Calculated properties

1. CuInTeS (space group Cc): BEEF-vdW formation energy -0.4 eV/atom
2. tetragonal NbSrO₃ (space group P4/mbm, No. 127): AM05 (remark: doubtful: it includes the strain energy of another functional's geometry) formation energy -2.8 eV/atom
3. monoclinic Cd₂Be₂SeS₃ (space group Pm, No. 6): OFR2 formation energy -0.8 eV/atom
4. Ga2Al2AsSb3 (space group Cm): r²SCAN formation energy -0.3 eV/atom
5. half-Heusler RhHfAs: PET-OMat-S (machine-learned potential) formation energy -0.9 eV/atom
6. orthorhombic Al₆FeMn₃ (space group Amm2, No. 38): r²SCAN (remark: doubtful: it relaxed to a cell whose proportions differ from the given one's by over 8%) formation energy -0.2 eV/atom
7. tetragonal Al₂Cu₂NiIrMo₂ (space group P4̄m2, No. 115): PET-OMat-S (machine-learned potential) (remark: doubtful: it relaxed to a cell whose proportions differ from the given one's by over 8%) formation energy -0.1 eV/atom
8. rhombohedral Nb₃ZrC₃ (space group R3m, No. 160): r²SCAN formation energy -0.7 eV/atom
9. tetragonal PtNiPd₄Ru₂Ge₄ (space group I4̄2m, No. 121): GGA-PBEsol formation energy -0.3 eV/atom
10. rhombohedral Ti₃Si₄C₇ (space group R3m, No. 160): HSE formation energy -0.2 eV/atom
11. RhRu2Al3 (space group P4/mmm): vdW-DF-C09 formation energy -0.8 eV/atom
12. Pt4AgTiCu4 (space group Pmmm): HSE formation energy -0.4 eV/atom
13. Cs2Ca2SbBi (space group P4mm): HSE formation energy -0.9 eV/atom
14. trigonal TiSb₂Rh₉ (space group P3̄m1, No. 164): PET-OMAD-S (machine-learned potential) formation energy -0.4 eV/atom
15. cubic CoCaKH₆ (space group F4̄3m, No. 216): PET-OMat-S+D3(BJ) (machine-learned potential) formation energy -0.4 eV/atom
16. tetragonal Al₂GaInP₄ (space group P4̄m2, No. 115): GGA-PBEsol formation energy -0.4 eV/atom
17. orthorhombic Ta₂BaO₆ (space group Pbam, No. 55): LAK (remark: doubtful: it includes the strain energy of another functional's geometry) formation energy -3.4 eV/atom
18. tetragonal AgBa₂AsO₆ (space group I4/m, No. 87): SevenNet-l3i5 (machine-learned potential) (remark: doubtful: it relaxed to a cell whose proportions differ from the given one's by over 8%) formation energy -1.6 eV/atom
19. cubic Ir₇Co (space group Fm3̄m, No. 225): PET-OMat-S (machine-learned potential) formation energy 0.0 eV/atom
20. tetragonal Cu₃MgPd₂ (space group P4/mmm, No. 123): r²SCAN+SOC formation energy -0.1 eV/atom
21. tetragonal In₂ZnLa (space group P4/mmm, No. 123): r²SCAN formation energy -0.4 eV/atom
22. orthorhombic CuTi (space group Cmmm, No. 65): r²SCAN formation energy -0.1 eV/atom; vs experimental value: CuTi (P4/nmm): formation enthalpy = -19.2 kJ/mol (powder, high-temperature calorimetry)
23. tetragonal PbHf₄GeAs₆ (space group I4̄2m, No. 121): rev-vdW-DF2 formation energy -0.6 eV/atom
24. tetragonal Al₄In₂Ag₃Li₃Se₁₂ (space group I4̄, No. 82): MACE-MPA-0 (machine-learned potential) formation energy -0.8 eV/atom
25. Hg2SnGeAs2P2 (space group C2): r²SCAN+rVV10 formation energy 0.0 eV/atom
26. monoclinic Al₄GaBAs₆ (space group Cm, No. 8): GAM formation energy 0.2 eV/atom
27. orthorhombic GaZnBa (space group Imm2, No. 44): GGA-PBEsol formation energy -0.3 eV/atom
28. monoclinic NbAlO₄: DFT-LDA (remark: doubtful: it includes the strain energy of another functional's geometry) formation energy -3.2 eV/atom
29. monoclinic Cd₂CaRb₂Te₄ (space group C2/m, No. 12): DFT-LDA (remark: doubtful: it includes the strain energy of another functional's geometry) formation energy -0.9 eV/atom
30. monoclinic GaZnAgS₃ (space group Cm, No. 8): optB88-vdW formation energy -0.7 eV/atom
31. monoclinic Ta₄SrBaO₁₂ (space group P2/m, No. 10): SOGGA formation energy -3.0 eV/atom
32. cubic AuPdYMg (space group F4̄3m, No. 216): OFR2 formation energy -0.8 eV/atom